DFT (PBEsol) predicts that ScTaFe2(110) [Fm-3m, no. 225] (4.3 Å film) (remark: doubtful) has a surface energy per unit area of 2.20 J m-2.

LAK predicts that Ta4Nb4C5P3 [Cm] (remark: doubtful: it includes the strain energy of another functional's geometry) has a ΔH_mix relative to TaNbP2 (Pmm2) and TaNbC2 (Pmm2) of 196.9 meV/atom.

DFT (PBE) predicts that a neutral Si vacancy (V_{Si}) in WSiC2 [P63mc, no. 186] (32-atom cell) has an average DOS within approximately ±0.4 eV of the Fermi level of 0.343 states/eV per atom.

PBE+rVV10L+U gives a Ga substitutional on Si (Ga_{Si}) in CrSiTe3 (chromium silicon telluride) [R-3, no. 148] (1 in 6) (remark: doubtful: the moment doesn't fit the electron count, so bands are partly filled on this k-mesh) a total magnetization of the cell of 18.13 μ_B and a highest spin magnetic moment among all atomic sites of 3.594 μ_B.

DFT (PBE) predicts that a Hf substitutional on Ta (Hf_{Ta}) in YTaC2 [R-3m, no. 166] (1 in 7) has an average DOS within approximately ±0.4 eV of the Fermi level of 0.199 states/eV per atom.

rev-vdW-DF2 gives orthorhombic germanium monosulfide a volume of 20.9 A^3/atom. Measurements on it find a volume of 20.54 Å³/atom (diffraction).

MACE-MPA-0 (machine-learned potential) predicts that a Sn substitutional on In (Sn_{In}) in In2Ga4P3Sb3 [Pmm2, no. 25] (1 in 4) has a substitution energy E_sub of 0.23 eV.

DFT (PBEsol) predicts that ordered Cd0.5Zn0.5S(11-20) [R3m, no. 160] (9.9 Å film) has a theoretical electronic band gap of 1.86 eV.

DFT (PBE) gives Li9BiSb2 [Immm, no. 71] (remark: doubtful) an electron effective mass m* of 0.34 m_e.

DFT (LDA) gives ordered Sn0.875Ge0.125 [P-43m, no. 215] a volume of 32.3 A^3/atom.

DFT (LDA) gives a Se substitutional on P (Se_{P}) (site 1 of 3) in a sheet of GeP (germanium phosphide) (1 in 18) (remark: doubtful) a substitution energy E_sub of 0.52 eV.

DFT (r2SCAN) predicts that a sheet of Hf2Zr2S5Se3 [Cm] (1 layer) (remark: doubtful: it includes the strain energy of another functional's geometry) has a formation energy from the elements of -1.70 eV per atom.

DFT (PBEsol) predicts that ordered Al0.5Ga0.5N(100) [P-4m2, no. 115] (14.1 Å film) has an electron affinity χ of 3.64 eV.

DFT (PBE) gives the (110) surface of Li2PtGa [F-43m] (6.3 Å film) (remark: doubtful: it includes the strain energy of another functional's geometry) a surface energy per unit area of 0.96 J m-2.

DFT (PBE) predicts that Si3Ge2Sn [Cm, no. 8] has a theoretical electronic band gap of 0.22 eV.

EAM (force field) gives L12 Fe3Pt(111) (4.3 Å film) a surface energy per unit area of 2.10 J m-2.